Simulation summary

In experiments on As1 Cu1 Na1 O4 (P21/c), the volume is 12.06 Å³/atom (293 K, diffraction). Within GGA-PBEsol, As1 Cu1 Na1 O4 (I-4) is found to have a cell volume per atom of 13.9 Å^3/atom.
Al1 Ga1 Se5 (I-4) (under 2 GPa pressure) was studied in GGA-PBEsol, where its cell volume per atom equals 22.3 Å^3/atom.
C4 Hf1 Nb1 Si2 (P3m1) (biaxial ε∥ = -2.25%, (0001) plane) was studied in HSE06, where its cell volume per atom equals 12.2 Å^3/atom.
Within revTPSS, BaSr2GaO (P4/mmm) is found to have a cell volume per atom of 28.4 Å^3/atom.
Within Stillinger-Weber (force field), Cd3 Hg1 Se3 Te3 Zn2 (Cm) is found to have a cell volume per atom of 28.9 Å^3/atom.
Within PBE0-1/3+SOC, Cu2 S1 Se1 Sn1 Te1 (P2_1) is found to have a cell volume per atom of 24.0 Å^3/atom.
Within r²SCAN+D3(BJ), B1 Se1 Ta1 (R-3m) is found to have a cell volume per atom of 14.9 Å^3/atom.
Re2Al (I4/mmm) was studied in r²SCAN, where its cell volume per atom equals 14.2 Å^3/atom.
As measured, Cu2 S3 Sn1 (Cc) at ambient pressure has a volume of 20.11 Å³/atom (diffraction). Cu2 S3 Sn1 (Imm2) (under 3 GPa pressure) was studied in GGA-PBEsol, where its cell volume per atom equals 18.9 Å^3/atom.
Within r²SCAN, Cu1 Hf1 Si2 (P4/nmm) (biaxial ε∥ = +1.2%, (001) plane) is found to have a cell volume per atom of 15.2 Å^3/atom.
Within PBEsol0, In6AlP6Sb (R3m) is found to have a cell volume per atom of 25.3 Å^3/atom.
Within BEEF-vdW, Co3 Ir5 (P4/mmm) (remark: doubtful) is found to have a cell volume per atom of 13.3 Å^3/atom.